At the PBE0@PBE level, the (010) surface of Si2P2O in Cmc21 (12.7 Å film) shows an ionization energy of 5.99 eV. At the PBE level, the (11$\bar{2}$0) surface plane of trigonal ordered In$_{0.5}$Al$_{0.5}$As$_{0.5}$Sb$_{0.5}$ in P3m1 (d$_{slab}$ = 10.8 Å) shows an ionization energy of 4.96 eV. According to PBEsol, the (010) surface of InGaN2 in Cm (6.7 Å film) has an ionization energy of 5.55 eV. At the PBE+D2 level, the (11-20) surface of Al2CS in R3m (13.8 Å film) shows an ionization energy of 4.74 eV. As measured, GaSe (P-6m2) has an ionisation energy of 5.4 eV (ultraviolet photoemission in ultrahigh vacuum). At the r2SCAN level, a sheet of 2H epsilon-GaSe (2L) shows an ionization energy of 5.72 eV. At the HSE03 level, a sheet of In5GaSe6 (remark: doubtful) shows an ionization energy of 6.35 eV. Measurements on CdSe (wurtzite, P63mc) find an ionisation energy of 6.62 eV (photothreshold). According to WC, the (10$\bar{1}$0) surface plane of cadmoselite (CdSe) (d$_{slab}$ = 3.8 Å) has an ionization energy of 5.64 eV. At the r2SCAN level, a sheet of Nb2O5 shows an ionization energy of 9.68 eV. At the rev-vdW-DF2 level, a sheet of Bi2OS2 in P4/nmm (2 layers) shows an ionization energy of 5.29 eV. According to PBE+D3(BJ), the (11$\bar{2}$0) surface plane of rhombohedral ordered In$_{0.5}$Al$_{0.5}$P$_{0.5}$As$_{0.5}$ in R3m (d$_{slab}$ = 10.3 Å) has an ionization energy of 5.18 eV. According to PBEsol, the (100) surface plane of tetragonal ordered Zr$_{0.5}$Ti$_{0.5}$O$_2$ in I$\bar{4}$m2 (d$_{slab}$ = 3.9 Å) has an ionization energy of 7.24 eV. According to LDA, the (110) surface of LiSi2N3 in Cmc21 (13.7 Å film) has an ionization energy of 5.84 eV.